compound & symmetry & case & functional & remark & result & expt. \\
\hline
In$_{2}$AlP$_{3}$ & No. 156 & - & GW (G₀W₀@PBE) & - & calculated E$_{gap}$ 1.69 eV & - \\
TaOBr$_{3}$ & No. 12 & - & r2SCAN+D3(BJ) & - & theoretical density 5.862 g cm⁻³; average nearest-neighbor distance ⟨d$_{NN}$⟩ 2.340 Å; a 16.26 Å; cell length b 3.710 Å; c-axis length 9.347 Å; cell angle beta (conventional cell) 118.7 deg & - \\
α-quartz SiO$_{2}$ & - & biaxial ε$_{∥}$ = +3%, (11-20) plane & non-SCC DFTB (tight binding) & - & energy relative to the unstrained structure 5.324 meV atom⁻¹; mean in-plane normal stress in the tension-positive convention 2.237 GPa & - \\
LiSbSe$_{2}$ & - & atomically thin sheet, biaxial in-plane strain ε = -1% & revTPSS & - & energy relative to the unstrained structure 2.023 meV atom⁻¹; mean in-plane stress (σ$_{xx}$ + σ$_{yy}$)/2 (negative in compression) -1.629 N/m & - \\
CaBaSn$_{2}$O$_{6}$ & No. 123 & - & r²SCAN & - & theoretical density 6.252 g cm⁻³; average nearest-neighbor distance ⟨d$_{NN}$⟩ 2.194 Å; a 4.080 Å; c-axis length 8.152 Å; mean distance d$_{avg}$ of the 12 nearest atoms from the Ba site 2.926 Å & - \\
cubic perovskite BaTiO$_{3}$ & - & biaxial ε$_{∥}$ = +2%, (001) plane & B3LYP & - & calculated minimum vertical band gap 3.346 eV & unstrained BaTiO3 (Pm-3m): band gap = 3.41 eV (thermal gap from high-temperature equilibrium conductivity (above 600 C), conductivity minimum vs PO2) \\
GeO$_{2}$ & No. 141 & - & SevenNet-l3i5 (machine-learned potential) & - & mean atomic volume 10.9 Å³/atom & GeO2 (P42/mnm): volume = 9.20 Å³/atom (diffraction) \\
Li$_{2}$Cu$_{2}$MoS$_{4}$ & No. 121 & - & GGA-PBE & - & magnetic moment 0.22 μ_B/atom & - \\
Ti$_{3}$Al$_{5}$ & No. 47 & biaxial ε$_{∥}$ = -1.5%, (001) plane & r²SCAN & - & mean atomic volume 15.5 Å³/atom & - \\
HfZr$_{2}$TiS$_{8}$ & No. 38 & - & vdW-DF & doubtful: it relaxed to a cell whose proportions differ from the given one's by over 8% & mean atomic volume 25.0 Å³/atom & - \\
Sn3Ge3N8 & Imm2 & - & GGA-PBEsol & - & reciprocal of the direction-averaged inverse hole effective mass 0.752 m0 & - \\
hcp Mg & P63/mmc & +0.75% uniaxial strain along [11-20] & GGA-PBEsol & without LO-TO splitting & top zone-centre optical mode 256 1/cm & unstrained Mg (hcp, P63/mmc): highest zone-centre phonon = 7.23 THz, or 241 cm⁻¹ (290 K, Γ3+ mode, from force-constant fit to measured phonon data) \\
TiNiCu & No. 107 & +1% strain applied along the [110] axis & EAM (force field) & doubtful: it relaxed to a cell whose proportions differ from the given one's by over 8% & energy relative to the unstrained structure 0.437 meV atom⁻¹; uniaxial stress σ (positive in tension) 1.040 GPa & - \\
Ba$_{3}$ZrTi$_{2}$O$_{9}$ & No. 35 & biaxial ε$_{∥}$ = +1.6%, (100) plane & GGA-PBEsol & - & d$_{max}$ from Ba to its first coordination shell 3.025 Å; lattice strain perpendicular to the (100) planes -0.887 % & - \\
CaPbZr2O6 & Pmm2 & - & LDA & - & calculated E$_{gap}$ 3.27 eV & - \\
Sc2Ga3Al3N8 & Pm & - & revPBE & - & calculated E$_{gap}$ 2.98 eV & - \\
Ti2SiGe3 & P3m1 & - & GGA-PBE & - & mean atomic volume 24.1 Å³/atom & - \\
GeBiInS$_{4}$ & - & atomically thin sheet & r²SCAN & doubtful & ionization potential 6.21 eV & - \\
TeSe$_{5}$ & No. 5 & biaxial ε$_{∥}$ = +0.5%, (010) plane & GGA-PBEsol & - & energy relative to the unstrained structure 0.250 meV atom⁻¹; mean in-plane normal stress in the tension-positive convention 0.367 GPa & - \\
PbZrO$_{3}$ & No. 99 & - & GGA-PBE & - & a 4.164 Å; c-axis length 4.318 Å; theoretical density 7.683 g cm⁻³; average nearest-neighbor distance ⟨d$_{NN}$⟩ 2.150 Å; min. O–1NN distance 1.979 Å; d$_{max}$ from O to its first coordination shell 2.108 Å & PbZrO3 (Pbam): density = 8.3 g/cm³ \\
CsCd$_{4}$As$_{3}$ & No. 123 & - & GGA-PBE & - & mean atomic volume 29.0 Å³/atom & volume = 27.29 Å³/atom (200 K, diffraction) \\
In$_{3}$Al$_{3}$AsSb$_{5}$ & No. 6 & - & PBE+D4 & doubtful: the gap is so narrow that the bands may be crossed or inverted & calculated minimum vertical band gap 0.038 eV & - \\
LiCd$_{3}$ & No. 221 & - & PET-OMat-S (machine-learned potential) & - & mean atomic volume 20.8 Å³/atom & - \\
ordered Sn$_{0.5}$Si$_{0.5}$C & No. 186 & - & GGA-PBEsol & - & effective mass of electrons 0.35 m0 & - \\